Simulation summary

Na2Se2O7 (space group P-1)
functional: HSE06 hybrid DFT
computed minimum direct band gap: 5.30 eV

beta-GeS2 (space group P21/c, No. 14)
functional: HSE06 hybrid DFT
computed minimum direct band gap: 3.47 eV

emplectite BiCuS2
functional: HSE06 hybrid DFT
computed minimum direct band gap: 1.49 eV
bandgap calculated with spin–orbit coupling (SOC): 1.09 eV
experimental value: band gap = 1.65 eV (approximate value)

MgIn2Se2S2 (space group R-3m)
functional: HSE06+D3
computed minimum direct band gap: 2.25 eV
bandgap calculated with spin–orbit coupling (SOC): 2.19 eV
ρ: 4.61 g/cm3
energy above the convex hull of competing phases: 13 meV/atom

TlGeF3 (space group P1, No. 1)
functional: HSE06 hybrid DFT
computed minimum direct band gap: 4.31 eV

Li2Cu4S3 (space group C2/m, No. 12)
functional: HSE06 hybrid DFT
computed minimum direct band gap: 0.96 eV

Ag2HgSe2 (space group P21/c, No. 14)
functional: r2SCAN meta-GGA
computed minimum direct band gap: 0.49 eV

CsLuCdTe3 (space group Cmcm, No. 63)
functional: HSE06 hybrid DFT
computed minimum direct band gap: 2.31 eV
bandgap calculated with spin–orbit coupling (SOC): 1.97 eV
ρ: 5.86 g/cm3
energy above the convex hull of competing phases: -8 meV/atom
experimental value: density = 6.106 g/cm³ (orthorhombic, X-ray density)

BaTa2O6 (space group P-31m)
functional: HSE06 hybrid DFT
computed minimum direct band gap: 6.12 eV
bandgap calculated with spin–orbit coupling (SOC): 5.94 eV
ρ: 7.01 g/cm3
energy above the convex hull of competing phases: -54 meV/atom
experimental value: BaTa2O6 (hexagonal, P6/mmm): density = 7.65 g/cm³ (experimental density); BaTa2O6 (orthorhombic): band gap = 4.1 eV; BaTa2O6 (tetragonal, P4/mbm): band gap = 3.8 eV

Rb2CaBr4 (space group I4/mmm, No. 139)
functional: HSE06 hybrid DFT
computed minimum direct band gap: 5.49 eV

Cu3TaTe2Se2 (space group Cmm2)
functional: HSE06+D3
computed minimum direct band gap: 2.32 eV
bandgap calculated with spin–orbit coupling (SOC): 1.69 eV
ρ: 7.06 g/cm3
energy above the convex hull of competing phases: 36 meV/atom

Cu2FeSnSe4 (space group I-42m, No. 121)
functional: HSE06 hybrid DFT
computed minimum direct band gap: 1.03 eV
experimental value: Cu2FeSnSe4 (I-42m): band gap = 1.1 eV (film, optical transmission)

Hf3SiO8 (space group I-42m)
functional: HSE06 hybrid DFT
computed minimum direct band gap: 6.58 eV
bandgap calculated with spin–orbit coupling (SOC): 6.31 eV

Bi4Te5S (space group Cm, No. 8)
functional: HSE06 hybrid DFT
computed minimum direct band gap: 0.86 eV

Sr7W4O19 (space group C2/m, No. 12)
functional: HSE06 hybrid DFT
computed minimum direct band gap: 4.24 eV

TlBS2 (space group R-3m, No. 166)
functional: HSE06 hybrid DFT
computed minimum direct band gap: 2.61 eV

Ho2ZnS4 (space group Pnma, No. 62)
functional: HSE06 hybrid DFT
remark: 4f levels left out
computed minimum direct band gap: 3.33 eV
bandgap calculated with spin–orbit coupling (SOC): 3.29 eV

MgTa2N4 (space group Cmcm)
functional: HSE06 hybrid DFT
computed minimum direct band gap: 1.86 eV

La2Ti2O7 (space group Cmc21)
functional: HSE06 hybrid DFT
computed minimum direct band gap: 4.54 eV
experimental value: La2Ti2O7 (monoclinic perovskite, P21): band gap = 3.8 eV

Cu2GaAlS4 (space group I-4)
functional: HSE06 hybrid DFT
computed minimum direct band gap: 2.61 eV
bandgap calculated with spin–orbit coupling (SOC): 2.60 eV

Bi2TeSe2 (space group R3m)
functional: HSE06 hybrid DFT
computed minimum direct band gap: 0.80 eV
bandgap calculated with spin–orbit coupling (SOC): 0.00 eV
experimental value: Bi2TeSe2 (alloy, R-3m): band gap = 0.25 eV (ARPES at 10-80 K)

Ag2BiO3 (space group Pnn2)
functional: HSE06 hybrid DFT
computed minimum direct band gap: 1.65 eV
bandgap calculated with spin–orbit coupling (SOC): 1.59 eV
experimental value: optical gap = 1.25 eV (roughly, at an unstated temperature, by spectroscopic ellipsometry, on a polycrystal)

Ag2HgGeTe3S (space group Cm, No. 8)
functional: HSEsol
computed minimum direct band gap: 0.51 eV
ρ: 6.57 g/cm3
energy above the convex hull of competing phases: 32 meV/atom

GeSi7 (space group P-43m, No. 215)
functional: HSE06 hybrid DFT
computed minimum direct band gap: 0.96 eV
ρ: 2.73 g/cm3
energy above the convex hull of competing phases: 6 meV/atom